First-principles data

compound	symmetry	theory	result	lab value
strontium gold oxide SrAuO2	No. 12	r2SCAN	nearest neighbours (Au–O) 2.02 Å; nearest neighbours (Sr–O) 2.57 Å	-
HORb	No. 36	r2SCAN	gap slope with pressure 168 meV/GPa; calculated gap slope with log volume -4.36 eV; calculated least direct gap slope with log volume -4.36 eV; hydrostatic bulk modulus 25.9 GPa	-
half-Heusler HfIrAs	F-43m	r2SCAN	states at the Fermi level 0.005 per eV per atom	-
C10H8N2O4	No. 15	r2SCAN+rVV10	volume 9.0 Å³/atom	volume = 9.49 Å³/atom (120 K, diffraction)
Ac2CrO8Te	No. 2	r2SCAN	mean Bader basin volume (Cr) 6.9 Å³; mean Bader basin volume (Ac) 22.1 Å³; mean Bader basin volume (Te) 8.8 Å³; mean Bader basin volume (O) 14.8 Å³	-
strontium hafnium oxide Sr2HfO4	No. 138	GW (G0W0 from r2SCAN)	calculated least direct gap 6.26 eV; quasiparticle weight at valence top 0.77; quasiparticle weight at conduction bottom 0.84; calculated band gap with spin-orbit coupling 6.19 eV; calculated least direct gap with spin-orbit coupling 6.22 eV	-
KZnP3O9	R3	r2SCAN shifted to the HSE06 gap	onset of direct absorption at 1 per μm 7.72 eV; calculated onset above band gap 0.61 eV; onset of direct absorption at 10 per μm 8.84 eV; direct absorption at 589 nm 0.00 per μm; efficiency of an ideal solar cell 0.5 μm thick by direct absorption 0.0 %	-
bismuth zinc oxide BiZnO3	No. 2	r2SCAN	elastic constant (C11) 207 GPa; elastic constant (C12) 94.7 GPa; elastic constant (C13) 63.9 GPa; elastic constant (C22) 204 GPa; elastic constant (C23) 87.6 GPa; elastic constant (C33) 121 GPa	-